Within r2SCAN+D3(BJ), Ca2USb2O10 (C2/m) is found to have a volume of 13.7 Å³/atom.

Measurements on unstrained Bi4Se3 (R-3m) find a volume of 30.08 Å³/atom (diffraction). laitakarite (Bi4Se3) (+2.4% uniaxial strain along [11-20]) was studied in rVV10, where its volume equals 32.1 Å³/atom.